DFT results

[B3LYP] Ti2AlC MAX phase (P63/mmc, no. 194): bulk modulus = 140 GPa [expt.: bulk modulus = 144 GPa (MAX phase)]
[BLYP] 3C-SiC (F-43m): bulk modulus = 198 GPa [expt.: bulk modulus = 225 GPa (zinc blende (3C, beta), quoted earlier experiment)]